First-principles data

Q: What does r2SCAN give for Ca4GaSe3 in No. 63?
A: The total magnetic moment per atom is 0.00 μB/atom.

Task: estimate the r2SCAN result for Ti3MoC4 in No. 65 (spin-orbit: if heavy).
Answer: logarithmic average phonon frequency ω_log 29.8 meV, clean-limit London penetration depth (r2SCAN, with any spin-orbit correction) 55 nm, r2SCAN superconducting coherence length in the clean limit, including any spin-orbit correction 40 nm, relative spread of the superconducting gap over the Fermi surface (r2SCAN, with any SOC correction) 79 % and λ⟨ω²⟩ (r2SCAN, with any SOC correction) 1426 meV²

Task: estimate the r2SCAN result for the (31-1) HfNb2O7 surface in No. 15.
Answer: surface energy γ 1.05 J m-2

Task: estimate the AMSET (on r2SCAN's bands) result for BaGe2PN5 in No. 33.
Answer: electron drift mobility in the photodiode 63.1 cm2/V·s and μh (photodiode) 7.6 cm2/V·s

Q: What does r2SCAN+U give for CuCrO2 in P63/mmc?
A: The max. atomic moment is 2.44 μB, the μ_0M_s is 0.00 T and the energy advantage of parallel spin alignment over the best alternative arrangement is -7 meV per magnetic atom.
As measured, CuCrO2 (R-3m) has an ordered moment of 2.8 μB (single crystal, for Cr, 5 K, neutron diffraction).

Q: What does r2SCAN's bands fitted to HSE06's (with spin-orbit coupling) give for ordered Ga0.5Al0.5N in No. 26 (temperature: 300, bands: hse06, carriers: holes, doping: 19)?
A: The input bandgap (HSE06+SOC) is 4.37 eV.

Q: What does rev-vdW-DF2 give for CaZr2O2N2 in No. 166?
A: The formation energy per atom is -2.55 eV per atom.

Task: estimate the PBEsol result for the (10-10) surface of TiTaN2 in P63/mmc.
Answer: surface energy γ 2.20 J m-2

Q: What does r2SCAN give for the (10-10) surface of RbAg2Au3 in P6/mmm (another cut)?
A: The work function is 2.90 eV.

Task: estimate the r2SCANh result for Zn3TeS2 in No. 9.
Answer: formation energy per atom -0.85 eV per atom

Task: estimate the Boltzmann equation in r2SCAN result for KGaO2 in Pbca (temperature: 300).
Answer: mean relative phonon linewidth at 300 K (r2SCAN) 6.5 %

Q: What does rev-vdW-DF2 give for Nb2CSb in No. 160?
A: The ρ is 8.39 g/cm^3, the decomposition energy ΔEd (compound minus competing phases) is 90 meV atom⁻¹ and the total DOS at the Fermi energy is 0.72 per eV per atom.

Q: What does r2SCAN give for YNbN2 in I41/amd?
A: The bulk modulus K is 237 GPa.

Q: What does r2SCAN give for the (01-12) Ti3W4C7 surface in No. 166?
A: The work function is 4.23 eV.

Task: estimate the r2SCAN result for MnFeB4 in No. 26.
Answer: total magnetic moment per atom 0.17 μB/atom

Task: estimate the r2SCAN+rVV10 result for the (331) thiospinel CoRh2S4 surface in No. 227 (remark: may be polar).
Answer: surface energy γ 1.38 J m-2

Task: estimate the PBEsol result for La3GaO6 in No. 148.
Answer: total magnetic moment per atom 0.00 μB/atom

Task: estimate the r2SCAN+U result for Cs3Cu5O4 in P21.
Answer: total magnetic moment per atom 0.00 μB/atom

Q: What does r2SCAN give for ScAl3O6 in Cm?
A: The formation energy per atom is -3.39 eV per atom.

Q: What does r2SCAN give for the (102) TiNbO4 surface in No. 18?
A: The work function is 4.39 eV.

Task: estimate the HSE06 result for RuN2O2F4 in No. 12.
Answer: calculated minimum direct band gap 0.26 eV

Task: estimate the r2SCAN result for CrPd in No. 63.
Answer: mean atomic volume 14.8 A^3/atom

Task: estimate the r2SCAN+rVV10 result for Y3Sb2Te3 in I4/mmm (no spin).
Answer: calculated electronic band gap 0.00 eV

Q: What does r2SCAN+U give for Tl4TiSnO6 in No. 11?
A: The bulk modulus K is 21 GPa.

Task: estimate the PBE0 result for tsumgallite (GaO(OH)).
Answer: mean atomic volume 8.2 A^3/atom
In the lab, it shows a volume of 8.19 Å³/atom (diffraction).

Task: estimate the Boltzmann equation in r2SCAN+rVV10 result for ordered CdIn3SnAs0.5P4.5 in No. 5 (temperature: 300).
Answer: direction-averaged lattice thermal conductivity κL at 300 K from dispersion-corrected r2SCAN 21.0 W/(m K), smallest principal value of the lattice thermal conductivity tensor at 300 K from the Boltzmann transport equation with r²SCAN 18.51 W/(m K), ratio of κL in the most conductive direction to that in the least conductive at 300 K (Boltzmann transport, r²SCAN) 1.21 and mean fractional phonon linewidth at T = 300 K from r²SCAN Boltzmann transport calculations 0.49 %

Q: What does PBEsol give for ScNb5Sn2 in No. 115?
A: The total magnetic moment per atom is 0.00 μB/atom.

Task: estimate the Meep, on r2SCAN+rVV10 with the gap of HSE06 result for MnAlSi in No. 43 (gap: HSE06, wavelength: 365, period: 100, width: 30, height: 100).
Answer: wire-grid polarizer extinction ratio at 365 nm 35.1 dB and TM transmittance of the wire-grid polarizer at 365 nm 71 %

Task: estimate the r2SCAN+rVV10 result for the (211) Ge4Re3Te3 surface in No. 229.
Answer: work function 4.71 eV

Q: What does r2SCAN give for TbGeH2 in No. 63?
A: The formation energy per atom is -0.48 eV per atom.

Q: What does r2SCAN give for the (001) MoB2O6 surface in No. 5?
A: The surface energy γ is 0.09 J m-2.

Task: estimate the r2SCAN+rVV10 result for Sc2HfB6 in No. 166.
Answer: mean atomic volume 9.9 A^3/atom